Calculated properties

Task: estimate the HISS result for Sr2Si2As3P (C2).
Answer: atomic volume 24.7 Å³/atom

Q: What does EAM (force field) give for TiPtAuCu (I-4m2)?
A: The atomic volume is 15.1 Å³/atom.

Task: estimate the PET-OMAD-S (machine-learned potential) result for CuSiBiS (R3m).
Answer: atomic volume 22.5 Å³/atom

Q: What does HSE give for Nb2V3Al (R-3m)?
A: The atomic volume is 15.0 Å³/atom.

Q: What does SevenNet-l3i5 (machine-learned potential) give for La2GaGe (Fm-3m)?
A: The atomic volume is 26.6 Å³/atom.

Q: What does GGA-PBEsol give for NbCrCo (Imma)?
A: The atomic volume is 12.8 Å³/atom.

Task: estimate the GGA-PBEsol result for ZrTiGe (I4/mmm).
Answer: atomic volume 17.6 Å³/atom

Task: estimate the r²SCAN+SOC result for Ti3Zn2In (P4/mmm).
Answer: atomic volume 16.4 Å³/atom

Task: estimate the r²SCAN result for CuHg2GaSe4 (I-4).
Answer: atomic volume 25.4 Å³/atom

Task: estimate the GGA-PBEsol result for Ag4CaSb2 (R-3m).
Answer: atomic volume 21.3 Å³/atom

Q: What does r²SCAN give for HgZn3S2Se2 (Amm2)?
A: The atomic volume is 22.6 Å³/atom.

Q: What does HSE give for AlIn3AsSb3 (Cm)?
A: The atomic volume is 31.7 Å³/atom.

Task: estimate the r²SCAN result for NaCa2AgBr6 (R3).
Answer: atomic volume 30.4 Å³/atom

Task: estimate the r²SCAN+SOC result for ScHf4Ti (Amm2).
Answer: atomic volume 21.6 Å³/atom

Q: What does r²SCAN give for Sc2SiAl (Pmma)?
A: The atomic volume is 18.3 Å³/atom.

Q: What does r²SCAN give for Ag2CdPbO4 (I-42m)?
A: The atomic volume is 17.0 Å³/atom.

Q: What does GFN1-xTB (tight binding) give for TiSi3C4 (R3m) (under 16 GPa pressure)?
A: The atomic volume is 10.5 Å³/atom.

Task: estimate the GGA-PBEsol result for CdHg3Zn2Se6 (P3m1).
Answer: atomic volume 26.5 Å³/atom

Task: estimate the r²SCAN result for Si2CN4 (Aea2) ((001)-plane biaxial strain: -0.5%).
Answer: atomic volume 13.1 Å³/atom

Q: What does LDA give for In4AlAs2Bi3 (Imm2)?
A: The atomic volume is 31.6 Å³/atom.

Q: What does r²SCAN give for Ti2PtPd (Cmmm)?
A: The atomic volume is 15.3 Å³/atom.

Q: What does MEAM (force field) give for CrCoNi3 (Cm)?
A: The atomic volume is 11.1 Å³/atom.

Q: What does PET-OMAD-S (machine-learned potential) give for ordered PtS0.5Se0.5 (P-4m2)?
A: The atomic volume is 19.8 Å³/atom.

Q: What does r²SCAN-L give for YGa3Al2 (P-3m1)?
A: The atomic volume is 18.5 Å³/atom.

Task: estimate the GGA-PBEsol result for dhcp Pd (-1.6% axial strain in the [11-20] direction).
Answer: atomic volume 14.5 Å³/atom
In experiments on unstrained Pd (Fm-3m), the volume is 14.71 Å³/atom (diffraction).

Task: estimate the PET-MAD-S 1.6 (machine-learned potential) result for rock-salt ScS (Fm-3m).
Answer: atomic volume 17.7 Å³/atom
In experiments on it, the volume is 17.23 Å³/atom (diffraction).

Q: What does r²SCAN+D3(BJ)-ATM give for TiMo3 (Fm-3m)?
A: The atomic volume is 15.4 Å³/atom.

Task: estimate the PET-OMAD-S (machine-learned potential) result for MgCu2Sn (Fm-3m).
Answer: atomic volume 15.6 Å³/atom

Task: estimate the PET-OMat-S (machine-learned potential) result for Mg2HgN2 (I4/mmm).
Answer: atomic volume 13.3 Å³/atom

Task: estimate the SCAN result for stishovite (SiO2) (P4_2/mnm) (-1% axial strain in the [100] direction).
Answer: atomic volume 7.7 Å³/atom
Experiment gives unstrained SiO2 (P42/mnm) a volume of 7.76 Å³/atom (diffraction).

Task: estimate the Tersoff (force field) result for β-BeO ((110)-plane biaxial strain: +1.5%).
Answer: atomic volume 8.1 Å³/atom
As measured, unstrained BeO (P42/mnm) has a volume of 6.97 Å³/atom (diffraction).

Q: What does PBEsol+U give for CuAlSSe (I2_12_12_1)?
A: The atomic volume is 19.7 Å³/atom.